## TeO2 (space group C2)
MN15-L results
computed bandgap energy: 3.31 eV
lab value: TeO2 (P41212): band gap = 3.58 eV (powder, 295 K, diffuse reflectance)